First-principles data

Formula & Space group & System & experiment & Functional & Remark & Volume [Å³ per atom] \\
\hline
VZrTaO6 & P42nm & - & - & PET-OMat-S (machine-learned potential) & - & 12.1 \\
stannite copper cadmium tin sulfide & I-42m, No. 121 & - & - & DFT (LDA) & - & 20.1 \\
fcc iridium & - & (111) plane strained biaxially by -1.6% & unstrained Ir (Fm-3m): volume 14.15 Å³/atom (diffraction) & DFT (LDA) & - & 13.6 \\
IrRuSc2 & Cmmm, No. 65 & - & - & DFT-PBEsol & doubtful: it relaxed to a cell whose proportions differ from the given one's by over 8% & 16.0 \\
K2SnCl2I4 & C2/m & - & - & PBE0 & - & 39.3 \\
Zn2La2AsSbO2 & P4mm, No. 99 & (001) plane strained biaxially by +2.4% & - & MACE-MPA-0 (machine-learned potential) & - & 20.6 \\
ordered Al0.5In0.5GaS2Se & P1, No. 1 & uniaxial [010] strain of +0.8% & - & DFT-PBEsol & - & 23.4 \\
MnCuScGe2 & I-4m2, No. 119 & - & - & DFT-r2SCAN & - & 16.3 \\